Calculated properties

PET-MAD-S 1.6 (machine-learned potential) predicts that Nb3Ta7 in C2/m, #12 has a volume of 18.2 Å³ per atom.
OFR2 predicts that PdSi in Pm-3m (at 3 GPa) has a volume of 13.7 Å³ per atom. As measured, PdSi (Pnma) at ambient pressure has a volume of 14.65 Å³/atom (diffraction).
PBEsol predicts that RuCo6Ni2 in Immm (remark: doubtful: two programs disagree under PBEsol) has an enthalpy of formation of 0.08 eV atom⁻¹.
PBEsol gives Pt3Cu7 in Amm2, #38 (at the lattice parameters of Pt3Au7) (remark: doubtful: a control may not isolate what it is meant to, or may not be quite as described) an avg. NN distance r_NN of 2.565 Å and a ⟨d⟩ from the Cu site to its 12 NNs of 2.910 Å.
r²SCAN+D3(BJ) gives orthorhombic Sb2Se3 in Pnma, #62 a m_h* (harmonic average over directions) of 0.540 m₀.
HSE06 gives delta-WN in P-6m2 a volume of 10.0 Å³ per atom. In the lab, WN (P-6m2) shows a volume of 10.23 Å³/atom (diffraction).
WC gives Ta2WO8 in Cm (remark: doubtful: it includes the strain energy of another functional's geometry) an enthalpy of formation of -2.66 eV atom⁻¹.
PET-MAD-S 1.6 (machine-learned potential) gives K2Li4Ac2BiSb3 in Cm an enthalpy of formation of -0.92 eV atom⁻¹.
revPBE0 gives AuCl3 in P21/c, #14 a calculated band gap E_g of 3.11 eV.
HSE06 predicts that TiIrCu4 in F-43m, #216 (ε_biax = +2.4% in the (001) plane) has a volume of 12.9 Å³ per atom.
vdW-DF-cx gives Ga2TeSe in P3m1, #156 (P3m1 site ordering, fraction of unlike pairs = 33%) (remark: doubtful: the gap is so narrow that the bands may be inverted) an effective mass of electrons of 0.11 m₀.
HSE06 gives Cd7Al in Fm-3m, #225 an incompressibility of 52 GPa.
PBEsol predicts that CeIrAl4Ga2 in P4/mmm has a volume of 18.0 Å³ per atom.
PBEsol gives La2Cu2Au3 in C2/m, #12 a volume of 20.1 Å³ per atom.
LDA predicts that L12 FePd3 has a volume of 13.6 Å³ per atom.
PBEsol gives K3SeO4F in P-43m (remark: doubtful: two programs disagree under PBEsol) a m_h* (harmonic average over directions) of 4.968 m₀.
HSE06 predicts that BeCu2ZrS4 in Ama2, #40 has a configurational energy (I-42m ordering taken as zero) of -35.08 meV per atom.
SG4 predicts that CH3N3O2Se in P-1, #2 has a calculated band gap E_g of 3.47 eV.
r2SCAN predicts that ZrNbSi2Bi2 in P4mm (-2.4% uniaxial strain along [001]) (remark: doubtful) has a N(E) within ~0.2 eV of E_F of 0.316 states/eV per atom.
PBEsol+SOC predicts that PtS2 in Pnnm, #58 has a N(E) within ~0.2 eV of E_F of 0.422 states/eV per atom.
mBJ predicts that C10H14O4Pt in P-1, #2 has a calculated minimum direct band gap of 3.071 eV.
r2SCAN gives Pt3Ni4 in C2/m, #12 a N(E) within ~0.2 eV of E_F of 1.009 states/eV per atom, a spin polarization near the Fermi level of -72.48 % and a maximum spin magnetic moment on a single atom of 0.872 μ_B.
r2SCAN gives Hf4Pd7Ge6 in Im-3m, #229 (external pressure of 2.5 GPa) a calculated band gap E_g of 0.00 eV.
PBEsol predicts that Sc2SbS in R-3m (remark: without LO-TO splitting) has a highest-frequency Γ mode without LO–TO splitting of 309 cm⁻¹.